## LaBS3(100) slab [P21/m], 15.1 Å film
DFT (LDA) results
ionization potential (IP): 5.8 eV

## Zr4S5SeTe2 [Pm], sheet, 1 layer
r2SCAN+SOC results
ionization potential (IP): 5.3 eV

## InGaS3 [Cmc21], two-dimensional (2D) nanosheet, 2 layers
HLE17 results
ionization potential (IP): 8.4 eV

## Na2Li2SrP2(11-20) slab [R-3m], 11.1 Å film
DFT-r2SCAN results
ionization potential (IP): 3.6 eV

## Ag2CdSiSeTe3(010) slab [Cm], 4.4 Å film
DFT-r2SCAN results
ionization potential (IP): 5.4 eV

## SrZrPdTe3(010) slab [P21/m], 8.2 Å film
revTPSS results
ionization potential (IP): 4.4 eV

## In2CrTeO8(010) slab [Cmmm], 10.3 Å film
MS0 results
ionization potential (IP): 7.0 eV

## TlFeBr3(010) slab [Pnma], 3.8 Å film
HISS results
ionization potential (IP): 7.1 eV

## V2SiN2S2(11-20) slab [P-6m2], 7.5 Å film
DFT-r2SCAN results
ionization potential (IP): 5.6 eV

## AgAsO3(110) slab [C2/m], 4.1 Å film
DFT-PBEsol results
ionization potential (IP): 6.3 eV

## Sr2ScBiO6(11-20) slab [R-3], 5.8 Å film
DFT-r2SCAN results
ionization potential (IP): 5.7 eV

## Cs2LiFeCl6(110) slab [Fm-3m], 7.1 Å film
HSE12s results
remark: not the ground state
ionization potential (IP): 7.9 eV

## Sb2Te5 [C2/m], two-dimensional (2D) nanosheet, 1 layer
rVV10 results
ionization potential (IP): 5.3 eV

## SrSnO3(110) slab [Cmcm], 6.1 Å film
HISS results
ionization potential (IP): 7.0 eV
expt.: SrSnO3 (Pnma): ionisation energy = 8.024 eV (film, 11 nm, in situ UPS)

## MgHgZn2Te4(11-20) slab [P3m1], 4.4 Å film
DFT-PBEsol results
ionization potential (IP): 5.6 eV

## ZnP2(100) slab [Pna21], 9.2 Å film
DFT-r2SCAN results
ionization potential (IP): 5.1 eV